DFT results

- Rb2Mg2S3 (C2/m): r2SCAN+rVV10 cell volume per atom 27 Å³/atom
- LiMn2F7 (C2/c): r2SCAN+U cell volume per atom 11 Å³/atom
- C16H10N2 (P21/c): r2SCAN+D4 cell volume per atom 10 Å³/atom
- Mg2OsH4 (Cmcm): r2SCAN+rVV10 cell volume per atom 10 Å³/atom
- NiGeO2 (P1): r2SCAN+U+rVV10 cell volume per atom 12 Å³/atom
- ordered Mg0.25Zn0.75S (P-43m): r2SCAN+rVV10 cell volume per atom 20 Å³/atom
- Ti3SbN (Pm-3m): r2SCAN cell volume per atom 15 Å³/atom
- PdBe5 (F-43m): r2SCAN cell volume per atom 9 Å³/atom
- Sr3NpO6 (R-3): r2SCAN cell volume per atom 17 Å³/atom
- Fe5SiO8 (P21/c): r2SCAN+U cell volume per atom 11 Å³/atom
- CaCu3Pt4O12 (Im-3): r2SCAN cell volume per atom 11 Å³/atom; vs experimental value: volume 10.50 Å³/atom (diffraction)
- Sc6Ni2Rh (Immm): r2SCAN cell volume per atom 19 Å³/atom
- Rb3TlF6 (I4/mmm): r2SCAN cell volume per atom 23 Å³/atom; vs experimental value: volume 20.11 Å³/atom (diffraction)
- Cu2HgSiTeS3 (Cm): r2SCAN cell volume per atom 21 Å³/atom
- G-phase Zr6Co7Al16: r2SCAN cell volume per atom 15 Å³/atom
- Dy4CoCd (F-43m): r2SCAN cell volume per atom 25 Å³/atom
- KNa2FeO3 (Pnma): r2SCAN cell volume per atom 15 Å³/atom; vs experimental value: volume 14.69 Å³/atom (diffraction)
- GdV2O4 (Pnma): HSE06 cell volume per atom 11 Å³/atom
- Sc3GeN2 (P63/mmc): r2SCAN+rVV10 cell volume per atom 14 Å³/atom
- Cu2MgSiSe4 (Pmn21): r2SCAN cell volume per atom 22 Å³/atom; vs experimental value: volume 21.98 Å³/atom (293 K, diffraction)
- Rh2BeGe (Fm-3m): r2SCAN+rVV10 cell volume per atom 12 Å³/atom
- Mn5Co6Si (Immm): r2SCAN cell volume per atom 11 Å³/atom
- CaB2C2 (I4/mcm): r2SCAN+rVV10 cell volume per atom 10 Å³/atom
- Fe5Ni4 (I4/mmm): r2SCAN cell volume per atom 11 Å³/atom
- ZrSbSe (Immm): HSE06+D3 cell volume per atom 22 Å³/atom
- Cu3Al (Pmmn): r2SCAN cell volume per atom 12 Å³/atom
- cubic perovskite potassium calcium chloride: r2SCAN+rVV10 cell volume per atom 30 Å³/atom
- alpha-LiMgP: r2SCAN cell volume per atom 18 Å³/atom
- LaRuSi (P4/nmm): r2SCAN cell volume per atom 22 Å³/atom; vs experimental value: volume 20.92 Å³/atom (diffraction)
- Dy3Ni2Ga3 (Cmcm): r2SCAN cell volume per atom 19 Å³/atom
- ZnTiN2 (Pna21): r2SCAN cell volume per atom 12 Å³/atom
- perovskite gadolinium orthogallate: r2SCAN cell volume per atom 11 Å³/atom